First-principles data

| compound | symmetry | system | method | remark | result | measured |
|---|---|---|---|---|---|---|
| Ru2FeBi | Fm-3m | - | BLYP | - | density of states within about 0.2 eV of the Fermi energy 0.751 states/eV per atom; mean Fermi velocity ⟨v_F⟩ 2.307 10⁵ m/s; spin polarization P close to the Fermi level -40.25 %; largest on-site spin moment 3.252 μB | - |
| AuZn3 | Pm-3m, no. 221 | - | r2SCAN | - | density of states within about 0.2 eV of the Fermi energy 0.232 states/eV per atom; mean Fermi velocity ⟨v_F⟩ 13.99 10⁵ m/s | - |
| AlSb | F-43m | on the lattice of GaSb | MACE-MPA-0+D3(BJ) (machine-learned potential) | - | longitudinal wave velocity of the polycrystalline aggregate 4.784 km s⁻¹; S-wave velocity of the polycrystalline material 2.434 km s⁻¹; Debye temperature from elastic wave velocities 265.2 K | unstrained AlSb (F-43m): longitudinal speed of sound = 4.91 km/s, transverse speed of sound = 2.84 km/s, Debye temperature = 292 K (referred to 0 K) |
| SnGeTe2 | R-3m | +2.4% biaxial strain in the (0001) plane | PBEsol | without LO-TO splitting | ω_max(Γ) 136 1/cm | - |
| YVO2Se2 | P-4m2, no. 115 | at p = 3 GPa | PBE | - | lattice parameter a 3.602 Å; cell parameter along the c axis 8.721 Å; mass density 4.841 g/cc; average nearest-neighbor distance 2.228 Å; shortest O–neighbor distance in the first coordination shell 2.133 Å; longest O–neighbour distance in the first coordination sphere 2.133 Å | - |
| ordered Mg0.75Cd0.25O | Pm-3m, no. 221 | (110) biaxial strain, ε = +1% | PBEsol | - | total (electronic + ionic) dielectric constant 19.7 | - |
| Ni2TlS2 | I4/mmm, no. 139 | - | rev-vdW-DF2 | - | density of states within about 0.2 eV of the Fermi energy 0.936 states/eV per atom | - |
| Ta4OsFe2Ir | R-3m | -3.6% uniaxial strain along [0001], other dimensions held | r2SCAN | - | density of states within about 0.2 eV of the Fermi energy 0.614 states/eV per atom; spin polarization P close to the Fermi level 37.59 %; largest on-site spin moment 2.042 μB; total energy per atom referenced to zero strain 26.13 meV/atom; uniaxial normal stress (compression negative) -15.77 GPa | - |
| Rb2WCl6 | Fm-3m | on the lattice of Cs2WCl6 | SevenNet-l3i5 (machine-learned potential) | - | Voigt–Reuss–Hill shear modulus 2.47 GPa; isotropic Young's modulus in the Voigt–Reuss–Hill (VRH) scheme 6.54 GPa; elastic stiffness coefficient c11 8.36 GPa; elastic stiffness coefficient c12 5.06 GPa; elastic stiffness coefficient c44 3.24 GPa; ν_H 0.323 | - |
| 9R Li | R-3m | - | BLYP | - | lowest q = 0 optical phonon frequency ν_opt (minus sign if imaginary) 110.6 1/cm | - |
| Pb2BiTaO6 | P4/mmm, no. 123 | - | r2SCAN | - | V/N 15.3 Å3/atom | - |
| Zn2SnGeO6 | R3, no. 146 | - | MACE-MPA-0 (machine-learned potential) | without LO-TO splitting | ω_max(Γ) 665 1/cm | - |
| ordered Mg0.5Hg0.5Se5 | C2/m, no. 12 | - | PBEsol | - | density of states within about 0.4 eV of the Fermi energy 0.229 states/eV per atom | - |
| WCoSi | Amm2, no. 38 | - | SevenNet-l3i5 (machine-learned potential) | - | V/N 12.4 Å3/atom | - |
| ordered AlP0.5Sb0.5 | R3m, no. 160 | (0001) biaxial strain, ε = -0.5% | MACE-MPA-0 (machine-learned potential) | - | total energy per atom referenced to zero strain 0.513 meV/atom; ⟨σ_∥⟩ (tension positive) -0.665 GPa | - |
| ordered ZnS0.6Se0.4 | R3m, no. 160 | - | PBEsol | - | V/N 20.5 Å3/atom | - |
| Ga2Al2PAs3 | P-4m2, no. 115 | - | PET-OMAD-S (machine-learned potential) | - | heat of formation -0.40 eV/atom | - |
| BaCaZr2O6 | Imm2, no. 44 | -2.25% [100] uniaxial strain | GLLB-SC | - | calculated energy gap 6.77 eV | - |
| YCo3 | R-3m | -1.6% biaxial strain in the (0001) plane | PBEsol | - | density of states within about 0.4 eV of the Fermi energy 1.337 states/eV per atom; spin polarization P close to the Fermi level -50.79 %; largest on-site spin moment 1.331 μB; ⟨σ_∥⟩ (tension positive) -3.807 GPa | unstrained YCo3 (R-3m): ordered moment = 0.4 μB (single crystal, for Co, polarised neutron diffraction) |
| ordered Al1.5Ga0.5O3 | R-3, no. 148 | 50% unlike-species pairs, R-3 ordering | HSE06@PBE | - | calculated energy gap 6.70 eV | Al1.5Ga0.5O3 (alloy, R-3c): band gap = 7.88 eV (film, XPS energy-loss onset) |
| ordered Mg0.5Zn0.5Te | R3m, no. 160 | -0.5% [11-20] uniaxial strain | vdW-DF-cx | - | total energy per atom referenced to zero strain 0.128 meV/atom; uniaxial normal stress (compression negative) -0.255 GPa | - |
| Ge4SnSiN8 | R3m, no. 160 | +1% biaxial strain parallel to (0001), zero out-of-plane strain | PBEsol | - | average nearest-neighbor distance 1.915 Å; shortest Si–neighbor distance in the first coordination shell 1.820 Å; longest Si–neighbour distance in the first coordination sphere 1.897 Å | - |
| TiSn2S4Se2 | P3m1, no. 156 | - | r2SCAN+D3(BJ) | - | lattice parameter a 3.635 Å; cell parameter along the c axis 17.90 Å; mass density 4.633 g/cc; average nearest-neighbor distance 2.552 Å; shortest Ti–neighbor distance in the first coordination shell 2.448 Å; longest Ti–neighbour distance in the first coordination sphere 2.595 Å | - |
| K4TiCO6 | C2, no. 5 | - | CHGNet 0.3.0 (machine-learned potential) | doubtful | V/N 17.3 Å3/atom | - |